{"formula": "magnesium tantalate", "sg": "Amm2, orthorhombic", "xc": "r2SCAN+D3(BJ)", "volume per atom [Å^3/atom]": 17, "lab value": "MgTa2O6 (P42/mnm): volume = 11.38 Å³/atom (diffraction)"}